2H-AlP; LAK; theoretical energy band gap: 2.7 eV; vs experiment: AlP (phase not stated): band gap = 2.45 eV (approximate)
vacancy-ordered double perovskite Cs2TiCl6; HSE06; theoretical energy band gap: 3.6 eV; vs experiment: Cs2TiCl6 (Fm-3m): optical gap = 2.54 eV (film, optical absorption onset)